First-principles data

Task: estimate the SevenNet-l3i5 (machine-learned potential) result for FePtAuCu in I-4m2, tetragonal.
Answer: mean atomic volume 14.6 Å³/atom

Q: What does DFT-PBEsol give for TaAsP in Cm, monoclinic?
A: The mean atomic volume is 16.6 Å³/atom.

Q: What does DFT-PBEsol give for Nb3Si in Pmmn, orthorhombic?
A: The mean atomic volume is 16.4 Å³/atom.
Measurements on Nb3Si (Pm-3m) find a volume of 18.79 Å³/atom (diffraction).

Q: What does BEEF-vdW give for WPd4 in I4/m?
A: The mean atomic volume is 15.4 Å³/atom.

Task: estimate the SevenNet-l3i5 (machine-learned potential) result for AgAuSnO2 in C2/c, monoclinic.
Answer: mean atomic volume 17.2 Å³/atom

Q: What does DFT (r2SCAN) give for LaZnAlGaGe in P4mm (1 + 1 superlattice)?
A: The mean atomic volume is 20.0 Å³/atom.

Task: estimate the DFT-PBEsol result for CdGeP2 in R3m.
Answer: mean atomic volume 22.8 Å³/atom
Measurements on CdGeP2 (I-42d) find a volume of 22.15 Å³/atom (diffraction).

Task: estimate the PET-OMat-S (machine-learned potential) result for Ba4PbP in P4/mmm, tetragonal.
Answer: mean atomic volume 44.6 Å³/atom